DFT results

[PBEsol] bismuth nickelate (BiNiO3) [R3c, no. 161], biaxial ε∥ = +0.5%, (0001) plane: E_strain = 0.403 meV per atom, mean in-plane stress σ∥ (positive = tensile) = 1.382 GPa
[HSE06@PBE] AlPO4 [I-4], +2% biaxial strain in the (001) plane: calculated minimum direct band gap = 7.560 eV
[PBEsol] RbSb2 [Fd-3m], on the lattice of KSb2: average nearest-neighbour interatomic distance = 3.404 Å, average distance from the Rb site to its 16 nearest neighbors = 3.816 Å
[PBE] In3AlO6 [R3, no. 146], -2.4% [0001] uniaxial strain: mean atomic volume = 11.8 A^3/atom
[LAK] Ge2ZrTiO6 [R3m, no. 160]: hole effective mass mh* harmonically averaged over directions = 1.420 m_0
[PBE] HfSnS4 [Imma, no. 74]: mean atomic volume = 24.2 A^3/atom
[PBE] SnSb [P-6m2]: average DOS within approximately ±0.4 eV of the Fermi level = 0.540 states/eV per atom
[PBE] AlAsO4 [P3121]: mean atomic volume = 14.6 A^3/atom [lab value: volume = 13.66 Å³/atom (diffraction)]
[r2SCAN] Zn3S2Se [P3m1]: lattice parameter a = 3.874 Å, unit-cell parameter c = 18.99 Å, theoretical density = 4.564 g/cm³, average nearest-neighbour interatomic distance = 2.355 Å, d_min(Se–first shell) = 2.410 Å, longest Se bond length in the first coordination shell = 2.452 Å
[PBEsol] silica (SiO2) [Pna21, no. 33]: lowest zone-centre optic mode frequency (negative when imaginary) = 92.50 cm^-1, ε∞ (isotropic average) = 2.230, polarization-averaged long-wavelength refractive index = 1.493 [lab value: SiO2 (amorphous): electronic permittivity = 2.25; SiO2 (phase not stated): refractive index = 1.55 (average index)]
[PET-OMAD-S (machine-learned potential)] RbPbI2Br [P4/mmm]: mean atomic volume = 45.6 A^3/atom
[PBE] LuInGaAlO6 [Cm, no. 8]: mean atomic volume = 11.9 A^3/atom
[rev-vdW-DF2] GeSiC2 [P-6m2, no. 187]: hole effective mass mh* harmonically averaged over directions = 0.521 m_0, Voigt–Reuss–Hill shear modulus = 51.64 GPa, isotropic Young's modulus in the Voigt–Reuss–Hill (VRH) scheme = 128.8 GPa, elastic stiffness c11 = 470.8 GPa, elastic stiffness c12 = 156.0 GPa
[PBEsol] NbWAl10 [P312, no. 149], biaxial ε∥ = +1.5%, (0001) plane (remark: doubtful): average DOS within approximately ±0.4 eV of the Fermi level = 0.313 states/eV per atom
[HSEsol] PbGeCO [P3m1, no. 156], using the PbSnCO cell parameters: calculated VBM–CBM gap = 0.74 eV
[HSE06@PBE] HgClI [P-4m2, no. 115]: calculated minimum direct band gap = 1.669 eV
[GW (G0W0 from PBE)] rock salt magnesium telluride: calculated VBM–CBM gap = 1.24 eV [lab value: MgTe (phase not stated): band gap = 3.49 eV]
[LDA] wurtzite GaN [P63mc]: elastic stiffness c33 = 402.4 GPa, elastic stiffness c44 = 94.62 GPa, VRH Poisson's ratio = 0.264, empirically predicted hardness HV = 16.82 GPa, longitudinal wave speed cL in a polycrystal = 7.487 km s⁻¹, polycrystalline transverse sound velocity = 4.240 km s⁻¹ [lab value: C33 = 387 GPa (wurtzite, 300 K), C44 = 105 GPa (wurtzite), Poisson's ratio = 0.23 (biaxial strain, survey of literature data, x-ray lattice strain), microindentation hardness = 10.2 GPa (wurtzite), longitudinal speed of sound = 7.8 km/s (from the single-crystal elastic constants), transverse speed of sound = 4.444 km/s (single crystal, average of measured single-crystal elastic constants)]
[PBE] VSnS4 [Cmmm, no. 65], at p = 3 GPa: mean atomic volume = 20.5 A^3/atom
[MACE-MPA-0 (machine-learned potential)] NaLaHf2O6 [I-42m, no. 121]: mean atomic volume = 13.5 A^3/atom
[PET-OMat-S+D3(BJ) (machine-learned potential)] 1T-SnSSe: elastic stiffness c44 = 9.40 GPa
[PBE] Ge2NCl, sheet, +2% biaxial strain in its plane: ionization energy = 4.72 eV
[PBE] Fe3Co5 [Pmm2, no. 25]: net spin moment = 1.97 Bohr magnetons per atom
[WC] BeZnSeTe [P3m1, no. 156] (remark: doubtful): bulk modulus B = 65 GPa